Calculated properties

GeSi2N4 (P21/m)
functional: PBE+D3(BJ)
calculated largest energy gap near the Fermi level: 3.521 eV
calculated energy gap between occupied and unoccupied states: 3.521 eV

Mg2HgSeTe2 (I-4m2), neutral Hg-on-Mg antisite, under +2.4% of biaxial strain in the (001) plane (on the ordered crystal's own axes), 30-atom cell
functional: r2SCAN meta-GGA
calculated largest energy gap near the Fermi level: 1.108 eV
calculated energy gap between occupied and unoccupied states: 1.108 eV

ZrTi3O8 (Pm)
functional: optB88-vdW
calculated largest energy gap near the Fermi level: 2.928 eV
calculated energy gap between occupied and unoccupied states: 2.928 eV

Bi2InSbS2Te4, freestanding sheet
functional: HSE06 hybrid DFT
calculated largest energy gap near the Fermi level: 1.329 eV
calculated energy gap between occupied and unoccupied states: 1.329 eV

Ba2HfZrO6 (P4/mmm), O-site P (next to 2 Zr), site fraction 1/18
functional: HSE06@PBE
calculated largest energy gap near the Fermi level: 2.022 eV
calculated energy gap between occupied and unoccupied states: 1.119 eV
net spin magnetic moment per cell: 1 μB
maximum local spin moment: 0.255 μB

LiCa4GaAs4 (Cm)
functional: PW91
calculated largest energy gap near the Fermi level: 0.237 eV
calculated energy gap between occupied and unoccupied states: 0.237 eV

In3GaSe4 (P3m1), Br substituting for Se (site 1 of 4), 1 in 16
functional: PBE+D3(BJ)
calculated largest energy gap near the Fermi level: 0.282 eV
calculated energy gap between occupied and unoccupied states: 0.000 eV

corundum-type Ga2O3
functional: HSE06@PBE
calculated largest energy gap near the Fermi level: 3.962 eV
calculated energy gap between occupied and unoccupied states: 3.962 eV
measured: band gap = 5.1 eV (α, corundum)

Sn3SSe5 (P31m)
functional: HSE06@PBE
calculated largest energy gap near the Fermi level: 1.374 eV
calculated energy gap between occupied and unoccupied states: 1.374 eV
measured: Sn3SSe5 (alloy, P-3m1): optical gap = 1.41 eV (300 K, piezoreflectance)

ilmenite-type LiTaO3
functional: HSE06@PBE
calculated largest energy gap near the Fermi level: 6.224 eV
calculated energy gap between occupied and unoccupied states: 6.224 eV
measured: LiTaO3 (R3c): band gap = 4.7 eV

wurtzite SiGe, Si-site Ga, doped with 12.5% gallium
functional: GFN1-xTB (tight binding)
calculated largest energy gap near the Fermi level: 0.258 eV
calculated energy gap between occupied and unoccupied states: 0.000 eV
measured: Si0.5Ge0.5 (alloy, amorphous): optical gap = 1.45 eV (film, hydrogenated a-Si,Ge:H, about 50 at.% Ge, glow discharge, Tauc plot)

K3SbO4 (P2/c), K-site Cs (site 2 of 3), site fraction 1/12
functional: HSE06@PBE
calculated largest energy gap near the Fermi level: 3.508 eV
calculated energy gap between occupied and unoccupied states: 3.508 eV

Ca3PCl3 (Pm-3m), P-site Ge, site fraction 1/4
functional: revTPSS
calculated largest energy gap near the Fermi level: 1.341 eV
calculated energy gap between occupied and unoccupied states: 0.000 eV

InGaZnO4 (R3m)
functional: PBE0@PBE
calculated largest energy gap near the Fermi level: 3.838 eV
calculated energy gap between occupied and unoccupied states: 3.838 eV
measured: InGaZnO4 (phase not stated): band gap = 3.4 eV

6H-SiC, neutral antisite C on the Si sublattice (site 3 of 3), supercell of 48 atoms
functional: HSE06 hybrid DFT
calculated largest energy gap near the Fermi level: 2.862 eV
calculated energy gap between occupied and unoccupied states: 2.862 eV
measured: undoped SiC (6H, P63mc): band gap = 2.86 eV (300 K)

cubic ZnS, Zn-site Cu, doped with 6.25% copper
functional: PBE+D3(BJ)
remark: doubtful: a missing or small moment may come from starting with too little spin, or none
calculated largest energy gap near the Fermi level: 1.920 eV
measured: undoped ZnS (β, F-43m): band gap = 3.6 eV (0 K)